First-principles data

revPBE run on tetragonal TiAu2 (I4/mmm, #139) finished: mean atomic volume = 17.5 Å³/atom [expt.: volume = 16.74 Å³/atom (diffraction)]
vdW-DF3-opt2 run on cubic carbon (Fd-3m, #227) finished: bulk modulus K = 441 GPa [expt.: bulk modulus = 446 GPa (diamond)]
AM05 run on tetragonal uranium diarsenide (P4/nmm, #129) finished: a-axis lattice constant = 3.903 angstrom, lattice parameter c = 7.882 angstrom [expt.: a = 3.954, c = 8.116 Å (Cu2Sb type (C38), X-ray powder diffraction)]
LDA run on calomel (dimercury dichloride) finished: E_f = -0.66 eV per atom [expt.: formation enthalpy = -132.6 kJ/mol (tetragonal, 298 K)]